{"formula": "HfTaCd", "sg": "P4/nmm", "case": "on the lattice of HfTaAg", "xc": "PBEsol", "density of electronic states g(E) within roughly 0.2 eV on either side of the Fermi level [states/eV per atom]": 0.686, "Drude ħω_p (rms average over x, y and z) [eV]": 4.309, "basal-plane Drude plasma energy ħω_p [eV]": 4.774, "ħω_p,c [eV]": 3.185, "ρ0λ averaged over transport directions [10⁻¹⁶ Ω m²]": 12.33, "ρλ figure of merit for basal-plane transport [10⁻¹⁶ Ω m²]": 10.25}
{"formula": "CoAlCu", "sg": "I4mm", "xc": "PBEsol", "bulk modulus B [GPa]": 175}
{"formula": "HfMoN", "sg": "P4/nmm", "xc": "PBEsol+DMFT", "highest long-lived on-site d-electron moment in the paramagnetic (PM) phase [Bohr magnetons]": 0.064, "largest unscreened (instantaneous) d-shell local moment [Bohr magnetons]": 1.726, "effective mass enhancement": 1.069}
{"formula": "InY2Mg", "sg": "#225", "xc": "r2SCAN-L", "volume [Å3/atom]": 26.3}
{"formula": "Rh2ZrSc", "sg": "#225", "xc": "r2SCAN", "density of electronic states g(E) within roughly 0.2 eV on either side of the Fermi level [states/eV per atom]": 0.763, "average vF [10⁵ m/s]": 4.615}
{"formula": "Hf4NiGe", "sg": "I422", "xc": "optB88-vdW", "calculated electronic band gap [eV]": 0.00}
{"formula": "rhombohedral Sb", "sg": "R-3m", "case": "-0.5% biaxial strain in the (11-20) plane", "xc": "SevenNet-l3i5 (machine-learned potential)", "volume [Å3/atom]": 31.9, "measured": "unstrained Sb (R-3m): volume 29.99 Å³/atom (78 K, diffraction)"}
{"formula": "ZrSi", "sg": "#221", "xc": "optPBE-vdW", "volume [Å3/atom]": 18.5, "measured": "ZrSi (Cmcm): volume 17.49 Å³/atom (diffraction)"}
{"formula": "NiO", "sg": "#166", "case": "[1-100] axis strained by -3%, remaining dimensions unchanged", "xc": "PBEsol", "highest Γ-point phonon frequency of the simulation cell [cm⁻¹]": 450.1, "maximum local spin moment [Bohr magnetons]": 1.282, "energy relative to the unstrained structure [meV atom⁻¹]": 8.433, "applied uniaxial stress (σ > 0 for tension) [GPa]": -10.59, "measured": "unstrained NiO (NaCl type, rhombohedrally distorted, R-3m): ordered moment 1.8 μB (for Ni)"}
{"formula": "wurtzite BeS", "xc": "HSEsol", "calculated electronic band gap [eV]": 4.42, "measured": "BeS (F-43m): band gap 5.5 eV"}
{"formula": "rock salt SrO", "case": "strained +1.2% in shear between [001] and [110]", "xc": "PBEsol", "remark": "without LO-TO splitting", "highest optical phonon frequency at Γ [cm⁻¹]": 206, "measured": "unstrained SrO (Fm-3m): highest zone-centre phonon 227 cm⁻¹ (infrared dielectric response)"}
{"formula": "In4SbAs3", "sg": "Pm-3m", "xc": "r2SCAN", "unit cell dimension a [Å]": 5.799, "density ρ [g/cm^3]": 6.861, "mean nearest-neighbor separation [Å]": 2.900}